Simulation summary

Np<sub>3</sub>LaRb<sub>4</sub>S<sub>8</sub> [R-3m, No. 166] was studied in r2SCAN+rVV10, where its neptunium site moment equals 3.67 μ_B.
Within r2SCAN+U+rVV10, Cr<sub>2</sub>LiCs<sub>3</sub>Br<sub>9</sub> [P-3m1, No. 164] is found to have a chromium site moment of 3.28 μ_B.
Ga<sub>4</sub>Co<sub>2</sub>Fe [I4/mmm, No. 139] was studied in r2SCAN, where its iron site moment equals -1.96 μ_B and its cobalt site moment equals 1.09 μ_B.
Within r2SCAN, Sc4MnZn3 [P4/mmm] is found to have a manganese site moment of 3.86 μ_B.
Ce<sub>4</sub>CIBr<sub>4</sub> [C2/m, No. 12] was studied in r2SCAN+U, where its carbon site moment equals -0.05 μ_B.
NpPd<sub>2</sub>Cs<sub>2</sub>Se<sub>4</sub> [C2/m, No. 12] was studied in r2SCAN+rVV10, where its palladium site moment equals -0.08 μ_B and its neptunium site moment equals 3.17 μ_B.
Cr<sub>2</sub>ScTl<sub>3</sub>Se<sub>6</sub> [C2/m, No. 12] was studied in r2SCAN, where its chromium site moment equals 2.98 μ_B.
Within r2SCAN+U, CsNaWF6 [P-31c] is found to have a tungsten site moment of 0.95 μ_B and a fluorine site moment of 0.03 μ_B.
Within r2SCAN, Y2ZrCo [Pnma] is found to have a zirconium site moment of 0.07 μ_B.
Within r2SCAN, GaPtNiTi [I-4m2, No. 119] is found to have a titanium site moment of 0.23 μ_B, a nickel site moment of 0.63 μ_B, a platinum site moment of 0.11 μ_B and a gallium site moment of 0.03 μ_B.
Within r2SCAN, Co<sub>8</sub>YLaB<sub>2</sub> [P6/mmm, No. 191] is found to have a lanthanum site moment of -0.20 μ_B, an yttrium site moment of -0.23 μ_B and a boron site moment of -0.08 μ_B.
Ni<sub>3</sub>Fe<sub>2</sub> [Fdd2, No. 43] was studied in r2SCAN, where its iron site moment equals 3.07 μ_B.
Ir<sub>9</sub>Rh<sub>2</sub>Ni [P4/mmm, No. 123] was studied in r2SCAN, where its nickel site moment equals 0.86 μ_B.
FeYGe [I4/mmm, No. 139] was studied in r2SCAN, where its yttrium site moment equals -0.21 μ_B, its iron site moment equals 2.81 μ_B and its germanium site moment equals -0.03 μ_B.
Within r2SCAN, Co<sub>6</sub>Mn<sub>5</sub>V [Cmmm, No. 65] is found to have a vanadium site moment of -1.08 μ_B.
Ni<sub>3</sub>TcCe<sub>2</sub>Si<sub>4</sub> [P-4m2, No. 115] was studied in r2SCAN, where its cerium site moment equals 0.64 μ_B and its technetium site moment equals 0.08 μ_B.
Within r2SCAN, CrMo<sub>2</sub>B<sub>2</sub> [Immm, No. 71] is found to have a chromium site moment of 0.13 μ_B.
Within r2SCAN+U, CeNa<sub>2</sub>Cl<sub>5</sub> [Cmcm, No. 63] is found to have a cerium site moment of 0.99 μ_B.
Within r2SCAN+rVV10, BiNp [Fm-3m, No. 225] is found to have a neptunium site moment of 3.84 μ_B and a bismuth site moment of -0.11 μ_B. Measurements on BiNp (Fm-3m) find an ordered moment of 2.48 μB (for Np, neutron diffraction).
Mn<sub>2</sub>CeTl<sub>3</sub>Se<sub>6</sub> [C2/m, No. 12] was studied in r2SCAN+rVV10, where its cerium site moment equals 0.39 μ_B and its manganese site moment equals 4.17 μ_B.
HgPu(SO4)2 [C2/m] was studied in r2SCAN+rVV10, where its mercury site moment equals -0.16 μ_B and its plutonium site moment equals 3.81 μ_B.
Within r2SCAN+U+rVV10, Fe<sub>2</sub>ZnRbBr<sub>8</sub> [C2/m, No. 12] is found to have an iron site moment of 3.71 μ_B.
FeLaO<sub>4</sub> [I4<sub>1</sub>/amd, No. 141] was studied in r2SCAN+U, where its iron site moment equals 2.38 μ_B and its oxygen site moment equals 0.05 μ_B.
Zn<sub>3</sub>Mn [P6<sub>3</sub>/mmc, No. 194] was studied in r2SCAN, where its manganese site moment equals 3.75 μ_B and its zinc site moment equals -0.05 μ_B. Experiment gives Zn3Mn (α) an ordered moment of 2.5 μB (for Mn, neutron diffraction).
CoMn2Te4 [C2/m] was studied in r2SCAN, where its cobalt site moment equals 1.49 μ_B and its manganese site moment equals 4.05 μ_B.
NiCuCsF<sub>5</sub> [Imma, No. 74] was studied in r2SCAN+U, where its copper site moment equals -0.73 μ_B and its nickel site moment equals 1.74 μ_B.
Within r2SCAN+U, UCs<sub>2</sub>Br<sub>5</sub>F [Cm, No. 8] is found to have a uranium site moment of 1.61 μ_B and a fluorine site moment of -0.03 μ_B.
PtRh<sub>2</sub>Ni [I4/mmm, No. 139] was studied in r2SCAN, where its nickel site moment equals 1.00 μ_B, its rhodium site moment equals 0.57 μ_B and its platinum site moment equals 0.29 μ_B.
Within r2SCAN, Fe3Co4Al [P4/mmm] is found to have a cobalt site moment of 1.70 μ_B and an aluminum site moment of -0.09 μ_B.
Co<sub>12</sub>Fe<sub>5</sub>Y<sub>2</sub> [R-3m, No. 166] was studied in r2SCAN, where its yttrium site moment equals -0.31 μ_B.
AlRhVHf [F-43m, No. 216] was studied in r2SCAN, where its hafnium site moment equals 0.12 μ_B, its vanadium site moment equals 2.40 μ_B and its rhodium site moment equals 0.03 μ_B.
Within r2SCAN, PuCuF<sub>5</sub> [C2/c, No. 15] is found to have a copper site moment of -0.55 μ_B and a plutonium site moment of 4.06 μ_B.